First-principles data

formula  symmetry  system  functional  result  measured
orthorhombic potassium niobium oxide  Amm2  relaxed from orthorhombic Amm2  MACE-MPA-0 (machine-learned potential)  volume 13.7 Å³/atom  volume = 12.94 Å³/atom (diffraction)
orthorhombic HfTa  Cmmm  -  r²SCAN  density of states within about 0.4 eV of the Fermi level 1.495 states/eV per atom  -
trigonal Cd6S5Se  P3m1  -  PET-MAD-S 1.6+D3(BJ) (machine-learned potential)  volume 25.5 Å³/atom  -
Ba2TiSnO6  Amm2  -  r²SCAN  volume 13.6 Å³/atom  -
monoclinic Ti2VCN2  C2/m  C2/m-ordered  PET-MAD-S 1.6 (machine-learned potential)  bulk modulus 270 GPa  -
hawleyite (cadmium(II) sulfide)  -  biaxially strained by -1% in the (110) plane  Stillinger-Weber (force field)  energy relative to the unstrained cell 2.105 meV/atom; mean in-plane stress, positive in tension -1.372 GPa  -
orthorhombic MoRe  Cmm2  -  r²SCAN  density of states within about 0.2 eV of the Fermi level 0.842 states/eV per atom  -
trigonal Sn3SeTe2  P-3m1  biaxially strained by -2.25% in the (0001) plane  PBEsol  lattice constant a 4.275 Å; lattice constant c 10.94 Å; density 6.622 g/cm³; mean distance to the nearest neighbour 3.046 Å; shortest distance from Te to its first shell of neighbours 3.114 Å; longest distance from Te to its first shell of neighbours 3.117 Å  -